Crystal & Symmetry & System & Functional & Remark & Result & measured \\
\hline
tetragonal CsMg$_4$PAs$_2$ & P4/mmm & ε$_{biax}$ = -1% in the (100) plane & r²SCAN+SOC & - & strain energy 1.234 meV per atom; average in-plane normal stress (+ tensile, − compressive) -0.764 GPa & - \\
ordered PbSi$_{0.5}$Ge$_{1.5}$ & No. 156 & - & r²SCAN+rVV10 & - & mean atomic volume 27.7 Å³/atom & - \\
CsBrCl2 & R-3m & - & AFQMC & - & cohesive energy (E$_{coh}$) 2.487 eV per atom & - \\
ordered Mg$_{0.75}$Cd$_{0.25}$S$_{0.25}$Se$_{0.25}$Te$_{0.5}$ & Cm & - & vdW-DF2 & - & mean atomic volume 31.3 Å³/atom & - \\
RuTaZr & No. 107 & - & PET-OMat-S (machine-learned potential) & - & mean atomic volume 17.9 Å³/atom & - \\
Ga$_2$InSb$_3$ & No. 12 & - & HSE06 & - & calculated band gap 0.42 eV & - \\
Cu$_4$NaP$_3$ & No. 166 & - & HSE03 & - & mean atomic volume 16.3 Å³/atom & - \\
Mo$_2$CaSrO$_8$ & No. 82 & - & r²SCAN+D3(BJ)-ATM & - & mean clamped-ion dielectric constant 3.621; direction-averaged n(0) 1.903; refractive index difference n$_e$ − n$_o$ 0.003 & - \\
InGaAsP & P-4m2 & +0.75% uniaxial strain along [001] & HSE06 & without LO-TO splitting & ω$_{max}$(Γ) 352 1/cm & - \\
Cs2Ba2AsSb & P4mm & - & GGA-PBEsol & - & mean atomic volume 46.8 Å³/atom & - \\
Al$_3$FeMn$_5$ & No. 42 & - & r²SCAN & - & Poisson's ratio (Hill) 0.243; aggregate compressional wave velocity V$_P$ 7.787 km s⁻¹; polycrystalline transverse sound velocity 4.537 km s⁻¹; elastic-constant Debye temperature T$_D$ 669.3 K & - \\
Cu$_2$Ru$_3$AlCo$_2$ & No. 107 & - & GGA-PBEsol & - & magnetic moment 0.29 μB per atom & - \\
zinc-blende ZnSe & - & - & HSE06 & - & calculated band gap 2.46 eV & band gap 2.67 eV (zincblende) \\
Ba$_2$SH$_2$ & No. 164 & at p = 3 GPa & LDA & - & mean atomic volume 22.7 Å³/atom & - \\
Ge$_3$Ga$_3$Sb$_3$SeS$_2$ & No. 157 & +2% axial strain along [11$\bar{2}$0] at fixed cross-section & MACE-MPA-0+D3(BJ) (machine-learned potential) & - & lowest q = 0 optical phonon frequency ν$_{opt}$ (minus sign if imaginary) 33.73 1/cm & - \\
ordered HgSe$_{0.4}$Te$_{0.6}$ & No. 160 & - & Stillinger-Weber (force field) & - & mean atomic volume 31.4 Å³/atom & - \\
Al$_4$N$_3$P & No. 215 & - & r²SCAN & - & mean atomic volume 12.6 Å³/atom & - \\
In$_6$Cu$_2$YLa & No. 38 & - & r²SCAN & - & lowest q = 0 optical phonon frequency ν$_{opt}$ (minus sign if imaginary) 28.40 1/cm & - \\
K2SeSO8 & P1 & - & HSE06 & doubtful: it relaxed to a cell whose proportions differ from the given one's by over 8% & mean atomic volume 17.4 Å³/atom & - \\
NbZrCN & R3m & - & HSE06 & - & mean atomic volume 11.5 Å³/atom & - \\
Nb$_3$SeTe$_8$ & No. 12 & +1.12% [100]/[010] shear strain & r²SCAN+D3(BJ) & - & nearest-neighbor distance averaged over all atoms 2.765 Å; shortest Te nearest-neighbour distance 2.736 Å; maximum distance from Te to its first-shell neighbors 2.969 Å & - \\
Al$_2$Hf$_4$SiGe$_3$ & No. 8 & - & GGA-PBEsol & - & density of states within about 0.4 eV of the Fermi energy 0.388 states/eV per atom; frequency of the highest optical mode at Γ in the computed cell 407.5 1/cm; energy of mixing ΔE$_{mix}$ (reference states: Hf$_2$AlSi$_2$ and Hf$_2$AlGe$_2$, both in space group Immm) 3.568 meV per atom & - \\
Ni$_2$RhMgC & No. 123 & - & HSE06 & - & calculated band gap 0.00 eV & - \\
ordered AlP$_{0.6}$As$_{0.4}$ & No. 160 & (0001) biaxial strain, ε = -1.2% & rSCAN & - & calculated band gap 1.57 eV & - \\
Y2HfNbSi2 & P-4m2 & on the lattice of Y2TaNbSi2 & optB88-vdW & - & density of states within about 0.2 eV of the Fermi energy 0.986 states/eV per atom & - \\
LaYV2O8 & I-4m2 & - & LDA+U & - & average electron effective mass 1.21 mₑ & - \\
bridgmanite (magnesium metasilicate) & No. 62 & - & SCAN+rVV10 & - & mean atomic volume 8.0 Å³/atom & volume 8.13 Å³/atom (diffraction) \\
Zn$_4$HgTeS$_4$ & No. 1 & - & GGA-PBEsol & doubtful & static relative permittivity 11.6 & - \\
PtAu & P4/nmm & 4 + 4 superlattice & r²SCAN & - & density of states within about 0.4 eV of the Fermi energy 0.795 states/eV per atom & - \\
Si$_3$Ge$_2$Sn & No. 156 & uniaxial [0001] strain of -0.8% & PBEsol+SOC & - & density of states within about 0.2 eV of the Fermi energy 0.084 states/eV per atom & - \\
SbTe$_5$ & No. 10 & - & HSE06 & - & mean atomic volume 32.6 Å³/atom & - \\
PtMnO$_3$ & No. 148 & - & RS-DDH & - & calculated band gap 1.91 eV & - \\